Compound; Space group; System; Method; Result; measured
O5 Pb2 U1; P21/c; -; HSE06+D3; volume 16 Å³ per atom; -
Ag4 Mn1 O32 Ru3 S8; C2/m; -; r2SCAN; "density 4.22 g/cm³; energy above competing phases -2 meV/atom; cohesive energy 4.31 eV/atom"; -
Al2 Be3 F12; R-3c; -; r2SCAN; energy of formation -3.7 eV per atom; -
As1 B1 Cs1 Nb1 O6; Pna21; -; r2SCAN; bulk modulus 50 GPa; -
Hf2TiNbC4; P2/m; (10-1) surface; r2SCAN; surface energy 1.7 J/m²; -
Al32 As31 I1; P-43m; -; r2SCANh; density 3.75 g/cm³; -
Ca1 F1 Lu1 O4 Ti1; Pnma; ion: O, by: vacancy, directions: 1; a learned potential (on structures that it relaxed and DFT didn't); migration barrier for O by vacancies along the easiest path, by a learned potential 0.55 eV; -
BaIrF6; R-3; -; HSE06; volume 15 Å³ per atom; volume 14.38 Å³/atom (293 K, diffraction)
RbErO2; R-3m; -; r2SCAN; "density 7.12 g/cm³; energy above competing phases -108 meV/atom"; -
grossite (monocalcium dialuminate); -; -; r2SCAN+rVV10; net moment 0.0 μB per atom; -
CaCr2O4; Pnma; neutral O vacancy; r2SCAN+U; change of the net moment by a vacancy 0.00 μB; -
(H3O)Cd(HCl)BrClF; C2/m; -; r2SCAN+rVV10; "shear modulus 8 GPa; Young's modulus 21 GPa"; -
Mg3ZnS4; Pmn21; -; r2SCAN, averaged at 300 K, over all directions; mean hole mass 1.55 mₑ; -
MgHg4S5; I-4; -; r2SCAN+rVV10; "density 6.58 g/cm³; energy above competing phases 51 meV/atom; cohesive energy 2.50 eV/atom"; -
Fe3CoAlSi3; R3; neutral Fe vacancy; r2SCAN; change of the net moment by a vacancy -1.75 μB; -
LuMg2Rh2; I4/mmm; -; r2SCAN; "shear modulus 49 GPa; Young's modulus 125 GPa"; -
Hf2ON2H2; R-3m; -; r2SCAN+D4; "density 9.35 g/cm³; energy above competing phases 392 meV/atom; states at Fermi level 0.13 per eV per atom"; -
Mg26O25; Pmmm; -; PBEsol; energy of formation -2.6 eV per atom; -
Ba3Ir2O9; R-3c; (10-14) surface; r2SCAN; surface energy 0.7 J/m²; -
Co1 Mn1; Cmmm; -; r2SCAN; energy of formation -0.1 eV per atom; -
Ba23 Ni1 O30 Sr6; P1; -; PBE0; calculated band gap 4.3 eV; -
Pd2 Sn1 Th2; P4/mbm; -; LDA; volume 23 Å³ per atom; -
Co3RuPd2; P21/m; -; r2SCAN; "largest atomic moment 2.13 μB; magnetisation 1.05 T; size of the spin polarisation at Fermi level 27 %; lead of parallel spins over the best other order 6 meV per magnetic atom"; -
O17 V11; R-3m; -; r2SCAN; volume 13 Å³ per atom; -
Br5 Gd1 K2; Pnma; -; an estimate of Ce³⁺'s light (r2SCAN+U ΔSCF and a learned potential's force constants, scaled to measurement); estimated energy of Ce³⁺'s 5d-4f emission 3.48 eV; -
Sb4 Se1 Te2; R-3m; -; HSE06; calculated band gap 0.0 eV; -
Ca1 Mg2 Se3; P-3m1; -; a fit to the RPA's screening (on r2SCAN's bands); inverse range of the screening 1.23 Å⁻¹; -
As2 Mg2 Se2 Sr3; R-3m; start: r²SCAN; G0W0@r2SCAN; "least direct gap by G0W0 from r2SCAN 3.33 eV; excess of the least direct gap over the band gap by G0W0 from r2SCAN 0.57 eV"; -
In7 Mo1 Sb16 Sn4 Zn4(111) slab; P-4; -; r2SCAN+rVV10; surface energy 0.7 J/m²; -
Ni5 Pa1(10-10) slab; P6/mmm; -; r2SCAN; surface energy 2.3 J/m²; -
O8 V2 W1; P-3m1; -; r2SCAN+D4; net moment 0.0 μB per atom; -
As1 O5 Sb1(010) slab; P212121; -; r2SCAN+rVV10; "semilocal ionisation energy 9.78 eV; semilocal electron affinity 6.87 eV"; -